Compound, Symmetry, Case, Functional, Result, measured
HgZnS₂, I4̄2d, "Ga_Zn center, sublattice concentration 1/8", r²SCAN, a-axis lattice constant 5.724 angstrom; lattice parameter c 11.13 angstrom; avg. dopant–NN distance (4 neighbors) 2.311 angstrom; relative variation of the volume per atom 1.299 %, -
Hg₅Se₂Te₃, I4̄m2, "(100) face, 6.8 Å thick film", PBEsol+D3(BJ), computed band-gap energy 0.8 eV, -
Si11C, Pmm2, "neutral Si interstitial, 48-atom cell, Si-rich", MACE-MPA-0 (machine-learned potential), formation energy E_f 0.7 eV, -
HfPdCuGa, F4̄3m, -, HSE, electronic density of states near the Fermi level (within about 0.2 eV) 0.246 states/eV per atom; average Fermi velocity 6.280 10⁵ m/s, -
PdF₃ (palladium(II) hexafluoropalladate(IV)), P321, -, r²SCAN, ΔH_f -1.4 eV/atom, PdF3 (R-3): formation enthalpy -482 kJ/mol
BaIrO₃ (barium iridium trioxide), C2/c, "Lu_Ba center (10-fold site), sublattice concentration 1/6", HSE, electronic density of states near the Fermi level (within about 0.4 eV) 0.342 states/eV per atom, -
TiNbRuAl₅, P4/mmm, -, SOGGA, electronic density of states near the Fermi level (within about 0.4 eV) 0.646 states/eV per atom, -
La₈As₃P₃N, R3̄m, "S_P center, sublattice concentration 1/6", r2SCAN+D3(BJ)-ATM, substitution energy E_sub -1.5 eV, -
TiCoNi₆, P4/mmm, -, vdW-DF-C09, electronic density of states near the Fermi level (within about 0.4 eV) 1.152 states/eV per atom; spin polarization ratio near the Fermi energy -54.55 %; largest single-site spin moment (m_max) 1.723 μ_B, -
4Hc-tantalum(IV) selenide, -, "Hf_Ta center (site 1 of 2), sublattice concentration 1/16", r2SCAN+D3(BJ), a-axis lattice constant 3.463 angstrom; lattice parameter c 25.73 angstrom; avg. dopant–NN distance (6 neighbors) 2.645 angstrom, -
Fe₂CoNi₃, P3̄m1, "(112̄0) face, 7.4 Å thick film", GGA-PBEsol, electronic density of states near the Fermi level (within about 0.2 eV) 1.127 states/eV per atom; spin polarization ratio near the Fermi energy -69.37 %; largest single-site spin moment (m_max) 2.929 μ_B, -
Cs3Na5Te8, Cm, -, PET-OMat-S+D3(BJ) (machine-learned potential), maximum phonon frequency at Γ (simulation cell) 170.2 cm⁻¹, -